First-principles data

DFT-LDA predicts that SnV2S6 (C2/m) (spin-polarized, FM) (remark: doubtful: the result may owe much to the strain of another method's geometry) has an electronic density of states near the Fermi level (within about 0.4 eV) of 0.611 states/eV per atom.

HISS gives V3In (P4/mmm) (at the lattice parameters of Nb3In) a calculated E_gap of 0.0 eV. Measurements on unstrained V3In (phase not stated) find a band gap of 0 eV (a metal, no gap).

B1WC predicts that Rb3CoH6 (Fm-3m) (+2.4% biaxial strain in (111), no Poisson relaxation) has a calculated direct band gap of 3.780 eV and a median energy of optical excitations of 8.551 eV.

r2SCAN meta-GGA predicts that InGa3Al4As8 (R3m) has an orientationally averaged effective hole mass (harmonic average) of 0.284 m₀.

MS-PBEl gives D019 Mn3Ge (uniaxial strain ε = -0.75% along [0001]) an electronic density of states near the Fermi level (within about 0.2 eV) of 0.627 states/eV per atom, an electron spin polarization in an energy window around EF of -10.87 % and a largest atomic spin magnetic moment of 3.266 μB. In the lab, unstrained Mn3Ge (hexagonal, breathing kagome, P63/mmc) shows an ordered moment of 2.2 μB (for Mn, 10 K, polarized neutron diffraction).

GFN1-xTB (tight binding) predicts that PbSi3C2Ge2 (Cm) (under 1.5 GPa pressure) has a calculated E_gap of 0.0 eV.

HSE06 hybrid DFT predicts that FeCoPd4Ni5 (Cm) (-3% isotropic strain within the (001) plane) has a magnetic moment per atom of 1.0 μB/atom.

optPBE-vdW gives Ge3As2Sb (C2/m) a cell volume per atom of 27 A^3/atom.

r2SCAN meta-GGA gives Cu2Ga2Se2TeS (P1) a volumetric mass density of 5.446 g/cm^3, a mean NN distance of 2.368 angstrom, a lattice parameter a of 5.629 angstrom, a unit-cell parameter b of 5.661 angstrom, a length of lattice vector c of 6.835 angstrom and a ⟨d⟩ from the Ga site to its 4 NNs of 2.454 angstrom.

r2SCAN+rVV10 gives TaNbVWTe8 (Cm) (+1.5% isotropic strain within the (100) plane) (remark: doubtful) a magnetic moment per atom of 0.1 μB/atom.

HSE12s predicts that FePt2 (I4_1/amd) (spin-polarized, FM) has a calculated E_gap of 0.0 eV.

PET-OMat-S (machine-learned potential) gives Pd3Co2In2 (C2/m) (+3% biaxial strain in the (100) plane, other dimensions held) a strain-induced change in total energy of 21.83 meV per atom and a ⟨σ∥⟩ (tension positive) of 6.867 GPa.

r2SCAN meta-GGA predicts that Mg2Sc2Hf (I4/mmm) has a volumetric mass density of 4.554 g/cm^3, a mean NN distance of 3.134 angstrom, a lattice parameter a of 3.233 angstrom, a length of lattice vector c of 22.11 angstrom and a ⟨d⟩ from the Hf site to its 12 NNs of 3.184 angstrom.

vdW-DF predicts that VSb3Se8 (R-3m) (remark: doubtful: it includes the strain energy of another functional's geometry) has an E_form of -0.2 eV atom⁻¹.

OFR2 predicts that VZrCN (P4mm) (at the lattice parameters of TiZrCN) has an electronic density of states near the Fermi level (within about 0.2 eV) of 0.546 states/eV per atom.

PET-OMat-S (machine-learned potential) predicts that AgHg2AlS4 (I-42m) has a lowest Γ-point phonon frequency excluding acoustic modes (imaginary reported as negative) of 29.38 cm^-1.

r2SCAN meta-GGA gives La2Ni4AlSi3 (P-4m2) an electronic density of states near the Fermi level (within about 0.2 eV) of 0.647 states/eV per atom.

HSE06 hybrid DFT predicts that Y2Se3 (P-3m1) has a calculated direct band gap of 2.317 eV, an orientationally averaged effective hole mass (harmonic average) of 0.288 m₀ and a median energy of optical excitations of 5.202 eV.

DFT (PBEsol) predicts that HfSn2ZrS8 (C2/m) has an E_form of -0.9 eV atom⁻¹.

DFT (PBEsol) gives CdSn4S2Te3 (I4/mmm) a calculated E_gap of 0.0 eV.

PBEsol+DMFT predicts that WV4 (I4/m) has a largest long-lived d-shell local moment in the paramagnetic state of 0.283 μB, a largest equal-time local magnetic moment of any d shell of 1.889 μB and a quasiparticle mass enhancement factor m*/mb of 1.278.

PET-OMat-S (machine-learned potential) predicts that Li2CdGeTe4 (I-42m) has a cell volume per atom of 32 A^3/atom.

MS-B86bl gives NbCu (P4/nmm) a cell volume per atom of 15 A^3/atom.

DFT (PBEsol) predicts that Rh2CoSe6 (C2/m) has a lattice parameter a of 18.32 angstrom, a unit-cell parameter b of 3.656 angstrom, a length of lattice vector c of 4.828 angstrom, a volumetric mass density of 7.588 g/cm^3, a mean NN distance of 2.407 angstrom and an angle β between the conventional lattice vectors a and c of 90.03 °.

DFT (PBEsol) predicts that MnNiV2O7 (C2) (remark: not the ground state) has a cell volume per atom of 12 A^3/atom.

LDA (VWN) predicts that Au5Co (Cmmm) has a magnetic moment per atom of 0.3 μB/atom.

DFT (PBEsol) predicts that MgYRh2Si2 (P-3m1) has a lowest Γ-point phonon frequency excluding acoustic modes (imaginary reported as negative) of 131.9 cm^-1.

r2SCAN meta-GGA predicts that Cd6HgSe7 (R3m) has a calculated direct band gap of 0.549 eV.

DFT-LDA gives Pt4SiGe3 (R3m) (at the lattice parameters of Sn4SiGe3) (remark: doubtful: a control may not isolate what it is meant to, or may not be quite as described) an electronic density of states near the Fermi level (within about 0.2 eV) of 0.302 states/eV per atom.

N12-SX predicts that HfTiSSe3 (Pm) (+4.5% shear strain between [010] and [100]) has a calculated direct band gap of 0.718 eV.

PET-OMAD-S (machine-learned potential) predicts that AgCuZn4 (C2/m) (remark: doubtful: it relaxed to a cell whose proportions differ from the given one's by over 8%) has a bulk modulus B0 of 108 GPa.

BLYP gives Ir2As3N (P2_1) (at the lattice parameters of Ir2P3N) a calculated direct band gap of 0.575 eV.